PET-OMat-S+D3(BJ) (machine-learned potential) predicts that Al3Ga2InSb6 (C2) has a mean atomic volume of 29.9 Å3/atom.

PBEsol gives NbNi3 (Pmmn) a mean atomic volume of 11.9 Å3/atom. As measured, NbNi3 (Pmmn) has a volume of 12.44 Å³/atom (diffraction).

PET-OMAD-S (machine-learned potential) predicts that Al2Ga4AsN3P2 (C2) has a mean atomic volume of 15.3 Å3/atom.

LDA gives AlGaIn2N4 (Cm) a mean atomic volume of 12.8 Å3/atom.

r2SCAN gives HgZnCd6Se8 (P1) a mean atomic volume of 28.2 Å3/atom.

PBE gives Ti4HfTa3Si8 (Pmm2) a mean atomic volume of 15.7 Å3/atom.

PET-OMAD-S (machine-learned potential) gives Ta3W2VC6 (P-6) a mean atomic volume of 11.2 Å3/atom.

PBEsol predicts that TaZrO4 (I41md) has a mean atomic volume of 12.2 Å3/atom.

PBEsol predicts that GaIn2N2As (Imm2) has a mean atomic volume of 17.5 Å3/atom.

r2SCAN gives ThCr2Si2-type BaRh2As2 (I4/mmm) a mean atomic volume of 21.4 Å3/atom.

PBE predicts that KSbF6 (P42/mcm) has a mean atomic volume of 17.9 Å3/atom.

MACE-MPA-0 (machine-learned potential) gives GaInPSb (P3m1) a mean atomic volume of 28.2 Å3/atom.

PBE gives Sr2HfTiO6 (Fm-3m) a mean atomic volume of 13.3 Å3/atom.

LDA predicts that AlGaSe3 (R32) has a mean atomic volume of 20.5 Å3/atom.

PBEsol predicts that TaN (P63/mmc) has a mean atomic volume of 10.6 Å3/atom. Measurements on it find a volume of 9.89 Å³/atom (diffraction).

PBE gives TaAlBa2O6 (P4/mmm) a mean atomic volume of 13.1 Å3/atom.

PET-MAD-S 1.6 (machine-learned potential) predicts that NbTiSi4 (Amm2) has a mean atomic volume of 14.4 Å3/atom.

r²SCAN+D3(BJ)-ATM predicts that GeS2 (P42/nmc) has a mean atomic volume of 22.4 Å3/atom. As measured, GeS2 (I-42d) has a volume of 22.88 Å³/atom (diffraction).

PBE gives SnTiBa2O6 (Fm-3m) a mean atomic volume of 13.8 Å3/atom.

r2SCAN predicts that InGaB2Sb4 (Cm) has a mean atomic volume of 24.5 Å3/atom.

PBEsol predicts that Hf2SnSiO8 (I-4m2) has a mean atomic volume of 11.8 Å3/atom.

PBEsol gives rock salt MgSe a mean atomic volume of 20.2 Å3/atom.

PET-OMAD-S (machine-learned potential) gives Pb3Se2Te (C2/c) a mean atomic volume of 30.1 Å3/atom.

PET-OMat-S+D3(BJ) (machine-learned potential) predicts that Zn4S3Se (P3m1) has a mean atomic volume of 20.3 Å3/atom.

PBEsol predicts that PbSb2O3S3 (Cm) has a mean atomic volume of 18.8 Å3/atom.

PBEsol predicts that tetragonal WSi2 (I4/mmm) has a mean atomic volume of 13.4 Å3/atom. When WSi2 (I4/mmm) is measured, the volume is 13.48 Å³/atom (diffraction).

PBE+D3(BJ) gives LiOH (P4/nmm) a mean atomic volume of 8.4 Å3/atom. Experiment gives LiOH (P4/nmm) a volume of 9.08 Å³/atom (diffraction).

SevenNet-l3i5 (machine-learned potential) gives CsCl-type InY a mean atomic volume of 26.8 Å3/atom. When it is measured, the volume is 27.65 Å³/atom (diffraction).

PET-OMat-S+D3(BJ) (machine-learned potential) predicts that In2SrS4 (Cccm) has a mean atomic volume of 25.4 Å3/atom. As measured, In2SrS4 (Fddd) has a volume of 25.66 Å³/atom (diffraction).

PET-MAD-S 1.6 (machine-learned potential) predicts that MoNbN2 (P-6m2) has a mean atomic volume of 10.4 Å3/atom.

PBE gives SnSi3 (Fmm2) a mean atomic volume of 25.2 Å3/atom.

LDA gives AuCu3-type Sn3Y (Pm-3m) a mean atomic volume of 24.3 Å3/atom.